CoCrTa2 (I4/mmm) | r2SCAN meta-GGA | magnetic moment: 0.3 μ_B/atom
cobalt monoboride (P6_3/mmc), keeping the IrB lattice | HSE06 hybrid DFT (remark: doubtful) | magnetic moment: 0.0 μ_B/atom
Co8Pd (I4/mmm), under biaxial strain of +3% in the (001) plane | HSEsol (remark: doubtful: the cells may be in different spin or electronic states, so their differences needn't come from the stated change) | magnetic moment: 1.8 μ_B/atom
CuBaF4 (P4/mbm) | HSE06 hybrid DFT | magnetic moment: 0.2 μ_B/atom
NiCo4 (Immm), under biaxial strain of -1.2% in the (100) plane | HSE06 hybrid DFT | magnetic moment: 1.8 μ_B/atom
Co8N (Fm-3m), on the lattice of Mn8N | HISS (remark: doubtful: the cell isn't fully relaxed) | magnetic moment: 2.3 μ_B/atom
FeLaF6 (Fm-3m), under biaxial strain of +0.8% in the (110) plane | SCAN | magnetic moment: 0.6 μ_B/atom
CuCaF6 (R-3), (0001) biaxial strain, ε_∥ = +1.6%, ε_⊥ = 0 | WC | magnetic moment: 0.1 μ_B/atom
GaMn2Si (Immm) | r2SCAN meta-GGA | magnetic moment: 1.3 μ_B/atom
VHfWO6 (P2) | DFT-LDA | magnetic moment: 0.1 μ_B/atom
Gd3Na2InS6 (C2/m) | DFT (PBEsol) | magnetic moment: 1.8 μ_B/atom
L12-ordered PtFe3, (110) biaxial strain, ε_∥ = +2.4%, ε_⊥ = 0 | HSE06 hybrid DFT | magnetic moment: 2.5 μ_B/atom; vs experimental value: unstrained Fe0.75Pt0.25 (Pm-3m): saturation moment per atom 2.15 μB
Cu3Ni2Zn (P6/mmm), keeping the MgNi2Cu3 lattice | DFT (PBEsol) | magnetic moment: 0.0 μ_B/atom
molybdenum(V) fluoride (C2/c) | BEEF-vdW | magnetic moment: 0.2 μ_B/atom
MnCoRhSn (Pmmm) | DFT (PBEsol) | magnetic moment: 1.2 μ_B/atom; vs experimental value: MnCoRhSn (F-43m): saturation moment per atom 1.208 μB (5 K, SQUID magnetometry)
Cr2SrF6 (P-31m) | r²SCAN+rVV10 | magnetic moment: 0.9 μ_B/atom